Simulation summary

NiZnGe [P4/nmm] by PBEsol -> K_0 121 GPa
VTa₃ [P4/mmm] by PBEsol+DMFT -> maximum long-time d-shell magnetic moment in the paramagnetic phase 0.666 μB, largest unscreened (instantaneous) d-shell local moment 1.984 μB, quasiparticle mass enhancement 1.272
BiSb₃Ge₂O₁₀ [P1] by r²SCAN+D3(BJ) (remark: doubtful: it includes the strain energy of another functional's geometry) -> E_mix (ref. Bi₂GeO₅ and Sb₂GeO₅, both Cmc21) -3.507 meV per atom
RbGaSbH [P3m1] by HLE17 -> electron effective mass 0.07 mₑ
AlGeSb [R3̄m] by PET-OMAD-S (machine-learned potential) -> heat of formation 0.06 eV per atom
ZrTe₂ [R3̄m], at 3 GPa by HSE06+D3(BJ) -> density of states N(E) averaged over approximately E_F ± 0.2 eV 0.237 states/eV per atom, ⟨v_F⟩ 7.086 10⁵ m/s
RhNiAg₄ [Pmmm], on the lattice of RhPdAg4 by HSE06 -> density of states N(E) averaged over approximately E_F ± 0.2 eV 0.312 states/eV per atom, max. atomic spin moment m_s 1.034 μB
Cu₂HgSnSe₃Te [Cm], -1.5% biaxial strain in the (010) plane by r²SCAN -> V/N 25.6 Å3/atom
ZnIr₂Sn₂ [P3̄m1] by MACE-MPA-0 (machine-learned potential) -> V/N 18.5 Å3/atom
BaHfAs₂ [R3̄m] by HSE06 -> K_0 69 GPa
RbYO₂ [R3̄m] by PBEsol -> V/N 16.7 Å3/atom
Ag₂Al₂S₃O [Pc] by PBEsol -> V/N 18.6 Å3/atom
CsRbH₂ [R3m] by mBEEF -> heat of formation -0.28 eV per atom
Al₂NP [Pmn2₁] by LDA (remark: doubtful: the gap is so narrow that the bands may be inverted) -> directional harmonic mean hole mass ⟨1/m_h*⟩⁻¹ 0.344 mₑ
rhombohedral KNbO₃ by HSE06 -> V/N 13.0 Å3/atom [experimental value: KNbO3 (P4mm): volume = 12.98 Å³/atom (diffraction)]
TiCu₂Pt [P4mm] by PBEsol -> heat of formation -0.31 eV per atom